Simulation summary

O2Zr, (100)-oriented slab, about 9 Å thick | DFT (LDA) | E_vac − E_VBM 5.47 eV
BN [P-6m2], sheet, 2 layers | optB88-vdW (remark: doubtful) | E_vac − E_VBM 6.05 eV
S2W [P6_3/mmc], two-dimensional structure, 1 layer | MS2 | E_vac − E_VBM 5.84 eV [expt.: S2W (R3m): ionisation energy = 5.74 eV (film, 1 layer)]
β-NaS [P63/mmc], (11-20) surface, 11.1 Å film | PW91 | E_vac − E_VBM 4.14 eV